Computed values

Calculations on Ag2GeSTe2 (space group Cmc21) with PBEsol yield a V/N of 27.0 Å3/atom.
With LDA, we obtain for InAl5P2As4 (space group P3m1) (at 0.5 GPa) a V/N of 22.3 Å3/atom.
Calculations on tetragonal HfFeIr<sub>2</sub>Co<sub>2</sub>Ga<sub>2</sub> (space group P-4m2) with PBEsol yield a V/N of 13.3 Å3/atom.
With GFN1-xTB (tight binding), we obtain for orthorhombic In<sub>3</sub>BP<sub>4</sub> (space group Imm2) (+2.4% biaxial strain parallel to (001)) a V/N of 24.3 Å3/atom.
With r2SCAN, we obtain for trigonal BaGe<sub>2</sub> (space group P-3m1) a V/N of 27.9 Å3/atom. Experiment gives BaGe2 (I41/amd) a volume of 27.93 Å³/atom (diffraction).
With PBEsol, we obtain for CuScO2 (space group Fdd2) a V/N of 16.3 Å3/atom. In experiments on CuScO2 (P63/mmc), the volume is 12.78 Å³/atom (11 K, diffraction).
With PBEsol, we obtain for monoclinic Sr<sub>6</sub>LiMgIn<sub>4</sub> (space group C2/m) (-1.5% [100] uniaxial strain) a V/N of 32.6 Å3/atom.
With r2SCAN, we obtain for Mo2V2C3 (space group R3m) (at 4 GPa) a V/N of 10.4 Å3/atom.
With HSE06, we obtain for URh2Si2 (space group I4/mmm) a V/N of 16.2 Å3/atom. Measurements on it find a volume of 15.94 Å³/atom (diffraction).
Calculations on orthorhombic MnRhNiZn (space group Pmmm) with LDA yield a V/N of 12.0 Å3/atom.
With r2SCAN, we obtain for rhombohedral Ti<sub>2</sub>GaC (space group R3m) (-2% [1-100] uniaxial strain) a V/N of 13.5 Å3/atom.
With r2SCAN, we obtain for triclinic Ta<sub>3</sub>VAu<sub>2</sub> (space group P1) a V/N of 16.9 Å3/atom.
With r²SCAN+D3(BJ), we obtain for orthorhombic C<sub>4</sub>H<sub>10</sub>NO<sub>5</sub>Re (space group Pca2<sub>1</sub>) a V/N of 9.2 Å3/atom. As measured, it has a volume of 9.40 Å³/atom (100 K, diffraction).
With PET-OMat-S (machine-learned potential), we obtain for orthorhombic Ba<sub>2</sub>CdBi<sub>2</sub> (space group Cmc2<sub>1</sub>) a V/N of 41.3 Å3/atom.
Calculations on tetragonal Ag<sub>2</sub>FeCuSb<sub>2</sub>O<sub>8</sub> (space group P-4) with PBEsol yield a V/N of 14.5 Å3/atom.
Calculations on V9Re4 (space group R-3m) with r2SCAN yield a V/N of 13.6 Å3/atom.